Simulation summary

When SrAuP (I-4m2) is calculated with r2SCAN meta-GGA, the average DOS within approximately ±0.2 eV of the Fermi level is 0.150 states/eV per atom, the Hill-averaged shear modulus G$_{H}$ is 34.35 GPa, the Young's modulus E in the Hill approximation is 88.93 GPa, the stiffness matrix element C11 is 125.0 GPa, the stiffness matrix element C12 is 37.35 GPa and the stiffness matrix element C13 is 44.52 GPa.
We ran EAM (force field) on AgCu$_{5}$ (P-62m) and found that its bulk modulus B$_{0}$ is 116 GPa.
We ran rSCAN on Zr$_{3}$NbAl$_{2}$N$_{2}$ (P3m1) and found that its average DOS within approximately ±0.2 eV of the Fermi level is 0.454 states/eV per atom.
We ran r2SCAN meta-GGA on K$_{2}$AlF$_{6}$ (P-3m1) (at 20 GPa) and found that its mean atomic volume is 10.5 Å^3/atom.
When CuAuBi2Te6 (Cm) (+1.6% uniaxial strain along [001]) is calculated with CHGNet 0.3.0 (machine-learned potential) (remark: doubtful: it relaxed to a cell whose proportions differ from the given one's by over 8%), the mean atomic volume is 32.7 Å^3/atom.
When Nb$_{3}$Ru$_{4}$In (R-3m) is calculated with optB88-vdW, the average DOS within approximately ±0.2 eV of the Fermi level is 0.999 states/eV per atom.
When RbKAuAs (P2$_{1}$/m) is calculated with PET-OMat-S (machine-learned potential) (remark: without LO-TO splitting), the highest optical phonon frequency at Γ is 197 cm⁻¹.
We ran optB88-vdW on RbKCu4Cl4I2 (Pm) (+1.5% biaxial strain in the (100) plane) (remark: doubtful) and found that its reciprocal of the direction-averaged inverse hole effective mass is 3.198 m_e.
We ran DFT (PBEsol) on Co$_{2}$Al$_{2}$Sn (P-3m1) (lattice fixed to that of Co$_{2}$Al$_{2}$Ge) and found that its average DOS within approximately ±0.2 eV of the Fermi level is 0.553 states/eV per atom.
We ran r2SCAN+D3(BJ) on C6H12P2O8 (P-1) and found that its mean atomic volume is 10.3 Å^3/atom.
In the lab, unstrained InN (P63mc) shows a volume of 15.39 Å³/atom (diffraction). We ran DFT (PBEsol) on wurtzite InN (P63mc) (+1.5% biaxial strain in the (0001) plane) and found that its mean atomic volume is 15.8 Å^3/atom.
When AlInPSb (Pm) is calculated with PBEsol+D3(BJ) (remark: doubtful: it includes the strain energy of another functional's geometry), the enthalpy of formation is -0.12 eV/atom.
When LaMn2Sn2 (I4/mmm) is calculated with PBEsol+U, the net magnetization is 0.00 μ_B/atom.
When PuRh3 (Pm-3m) (+1.2% biaxial strain in the (111) plane) is calculated with PET-OMat-S (machine-learned potential) (remark: without LO-TO splitting), the highest optical phonon frequency at Γ is 167 cm⁻¹.
We ran DFT (PBEsol) on RbKPb$_{2}$P$_{2}$ (P3m1) and found that its bulk modulus B$_{0}$ is 25 GPa.
When RhPdNi$_{2}$Si$_{2}$ (P4mm) (lattice fixed to that of RhPdNi$_{2}$Ge$_{2}$) is calculated with DFT (PBEsol), the average DOS within approximately ±0.2 eV of the Fermi level is 0.362 states/eV per atom.
When MgVF$_{5}$ (C2/c) is calculated with DFT (PBEsol), the net magnetization is 0.29 μ_B/atom.
We ran HSE06 hybrid DFT on NiCN$_{2}$ (Cmcm) and found that its calculated band gap is 3.22 eV.
When Ta5VPtSb (Pmm2) is calculated with SevenNet-l3i5 (machine-learned potential), the bulk modulus B$_{0}$ is 194 GPa.
When In3GaTe3Se (Cm) (-1.5% uniaxial strain along [010]) is calculated with r2SCAN meta-GGA, the mean atomic volume is 27.8 Å^3/atom.
In experiments on Li (Im-3m), the volume is 21.05 Å³/atom (20 K, diffraction). When Li (Im-3m) is calculated with HSE06 hybrid DFT, the mean atomic volume is 20.6 Å^3/atom.
When C5H4N2O3Se2 (P-1) is calculated with rVV10, the calculated band gap is 1.98 eV.
We ran PET-OMat-S (machine-learned potential) on Ti$_{4}$MoIr$_{3}$ (I4/mmm) and found that its Hill-averaged shear modulus G$_{H}$ is 84.88 GPa, its Young's modulus E in the Hill approximation is 224.3 GPa, its stiffness matrix element C11 is 330.0 GPa, its stiffness matrix element C12 is 142.2 GPa, its stiffness matrix element C13 is 148.4 GPa and its stiffness matrix element C33 is 348.8 GPa.
We ran r2SCAN meta-GGA on Cs2KYBr6 (No. 225) (+3.6% biaxial strain parallel to (001), zero out-of-plane strain) and found that its energy relative to the unstrained structure is 11.25 meV per atom and its mean in-plane stress (negative in compression) is 1.150 GPa.